First-principles data

Formula, Space group, System, experiment, Theory, Result
tetragonal Ho₃O₃Br₂Cl, "P4/nmm, no. 129", -, -, GGA-PBE, crystal density 6.42 g/cm3; formation energy with respect to competing phases 19 meV/atom
orthorhombic BaAl₂, "Imma, no. 74", -, -, r²SCAN, compression modulus 38 GPa
hexagonal LaY₆Pd₃, "P6₃mc, no. 186", -, -, GGA-PBE, maximum atomic magnetic moment μ_max 0.12 μ_B; μ0M 0.07 T; magnitude of the spin polarization at the Fermi level 16 %; energy advantage of parallel spin alignment over the best alternative arrangement 3 meV per magnetic atom
Y2Sc5Cl10, C2/m, -, -, r²SCAN, net spin moment 0.05 μB per atom
monoclinic RbCoO₂, "C2/c, no. 15", -, -, r²SCAN+U, maximum atomic magnetic moment μ_max 2.70 μ_B; μ0M 0.00 T; energy advantage of parallel spin alignment over the best alternative arrangement -201 meV per magnetic atom
tetragonal Ti₃Co₆Ge₂As, "I4/mmm, no. 139", -, -, r²SCAN, maximum atomic magnetic moment μ_max 1.29 μ_B; μ0M 0.55 T; magnitude of the spin polarization at the Fermi level 100 %; energy advantage of parallel spin alignment over the best alternative arrangement 111 meV per magnetic atom
trigonal Li₁₃Sn₅, "P-3m1, no. 164", -, -, GGA-PBE, theoretical energy gap 0.00 eV
hexagonal TlVI₃, "P6₃/mmc, no. 194", -, -, r²SCAN+rVV10, crystal density 6.04 g/cm3; formation energy with respect to competing phases 54 meV/atom; atomization energy per atom 3.08 eV/atom
monoclinic Li₅Fe₂Cr₃O₁₀, "C2/m, no. 12", -, -, GGA-PBE, formation enthalpy -1.86 eV/atom
tetragonal LiVH₂, "P4/mmm, no. 123", ISPIN = 1, -, r²SCAN, crystal density 3.07 g/cm3; atomization energy per atom 2.63 eV/atom; DOS at the Fermi level 0.50 per eV per atom
PtCu3Zn4, I4/mmm, -, -, GGA-PBEsol, "αK_T (PBEsol, 300 K) 7.07 MPa/K"
LaCuO3, Pm-3m, -, -, "r²SCAN linear response, Monte Carlo", Néel temperature from linear-response theory 648 K
cubic Na₆PdI₈, "Fm-3m, no. 225", -, -, r²SCAN, theoretical direct gap Eg^dir 0.85 eV
trigonal Cd₂AuGaO₄, "P-3m1, no. 164", -, -, GGA-PBE, crystal density 8.31 g/cm3; formation energy with respect to competing phases 207 meV/atom; atomization energy per atom 3.36 eV/atom; DOS at the Fermi level 0.224 per eV per atom
PbPtO2, Imma, -, -, HSE, theoretical direct gap Eg^dir 1.05 eV; crystal density 11.72 g/cm3; formation energy with respect to competing phases -33 meV/atom
Li8V9O12(AsO4)7, P1, -, -, r²SCAN+U, formation enthalpy -2.12 eV/atom
tetragonal GdScAl₂, "P4/mmm, no. 123", -, -, r²SCAN, formation enthalpy -0.43 eV/atom
orthorhombic KAg₂F₆, "Aea2, no. 41", -, -, r²SCAN, formation enthalpy -1.67 eV/atom
Ba3As2S8, P-3m1, -, -, r²SCAN+rVV10, net spin moment 0.00 μB per atom
NaOs2P2, I4/mmm, compare: mixture, -, GGA-PBE, equilibrium volume V0 (GGA-PBE) 16.02 Å³/atom; ΔEf (PBE) -0.336 eV/atom
ZrV4N5, R-3m, -, -, GGA-PBE, volume per atom 9.4 Å³/atom
tetragonal Ti₄FeCd, "P4/mmm, no. 123", -, -, r²SCAN, volume per atom 16.1 Å³/atom
triclinic titanium(III) bromide (TiBr₃), "P-1, no. 2", -, TiBr3 (phase not stated): formation enthalpy -550.2 kJ/mol (298.15 K), GGA-PBE, formation enthalpy -1.23 eV/atom
trigonal zinc(II) fluoride (ZnF₂), "P-3m1, no. 164", -, ZnF2 (P42/mnm): volume 11.55 Å³/atom (diffraction), r²SCAN+U+rVV10, volume per atom 11.8 Å³/atom
cubic RbCoCrF₆, "F-43m, no. 216", -, -, r²SCAN, maximum atomic magnetic moment μ_max 2.63 μ_B; μ0M 0.00 T
monoclinic La₅Ir₂, "C2/c, no. 15", -, -, GGA-PBE, volume per atom 30.7 Å³/atom
orthorhombic TiV₂Mo₃B₄, "Amm2, no. 38", -, -, r²SCAN, net spin moment 0.00 μB per atom
monoclinic KTlZnCl₄, "P2₁/m, no. 11", -, -, r²SCAN+rVV10, net spin moment 0.00 μB per atom
orthorhombic bismuth(III) fluoride, -, -, -, r²SCAN+rVV10, net spin moment 0.00 μB per atom
monoclinic MnSnSe₂Cl, "C2/m, no. 12", -, -, r²SCAN+rVV10, formation enthalpy -0.85 eV/atom
monoclinic Na₄Be₂O(BO₃)₂, "C2, no. 5", -, -, r²SCAN, formation enthalpy -2.42 eV/atom
orthorhombic Y₅Pd₄, "Cmcm, no. 63", -, -, r²SCAN, theoretical energy gap 0.00 eV